First-principles data

BaAu4Ge3 in P4/mmm by DFT (r2SCAN) => reflectance at 450 nm 55 %, reflectance at 550 nm 52 %, reflectance at 633 nm 55 %, reflectance at 650 nm 55 %
CaPd5Sn in P4/mmm by DFT (r2SCAN) => theoretical band gap with SOC 0.00 eV
ZnSe in P42/mnm by DFT (r2SCAN) => volume per atom 23.9 Å^3/atom [lab value: ZnSe (F-43m): volume 22.55 Å³/atom (diffraction)]
Sc2Pt3Si5 in Cmc21 by DFT (r2SCAN) => formation enthalpy -0.86 eV/atom